DFT results

Formula, Symmetry, Case, Method, Mean atomic volume [Å³ per atom], experiment
Rb2MnCl4Br2, I4/mmm, -, DFT (r2SCAN), 28.7, -
cubic BaFeO3, Pm-3m, P = 6 GPa, OFR2, 11.4, "BaFeO3 (R3m) at ambient pressure: volume = 13.08 Å³/atom (293 K, diffraction)"
orthorhombic palladium selenide (PdSe2), Pbca, -1% strain applied along the [100] axis, optB86b-vdW, 20.1, unstrained PdSe2 (Pbca): volume = 21.20 Å³/atom (diffraction)
Fe2Ni, Fd-3m, -, DFT (PBEsol), 11.2, -
monoclinic V-Pt-Ni compound VPt2Ni2, C2/m, -, PET-OMat-S (machine-learned potential), 13.2, -
chalcopyrite ZnSiP2, I-42d, -, PET-MAD-S 1.6+D3(BJ) (machine-learned potential), 18.6, -
monoclinic strontium calcium cadmium oxide (Sr4CaCdO6), C2/m, -, OFR2, 15.6, -
monoclinic calcium yttrium selenide (CaY4Se7), Cm, -, DFT (PBEsol), 25.3, -
tetragonal Mg-Au-Ga compound Mg4AuGa, I422, -, DFT (PBEsol), 19.9, -
TaNbBi2O10, Amm2, -, WC, 18.0, -
rhombohedral Al2 As1 Bi3 In2, R3m, -, DFT (PBEsol), 32.4, -
tetragonal cesium silver carbide (CsAgC2), P42/mmc, -, r2SCAN-L, 29.9, -
CaTiF6, Fm-3m, -, r2SCAN+D3(BJ), 17.4, CaTiF6 (R-3m): volume = 16.99 Å³/atom (diffraction)
tetragonal lutetium cobalt silicide (LuCoSi), P4/nmm, -, HISS, 16.3, -
monoclinic Cl3 P1 Zn3, Pm, -, r2SCAN+SOC, 24.1, -
trigonal Ge4 Pb1 Si3, P3m1, -, DFT (PBEsol), 23.4, -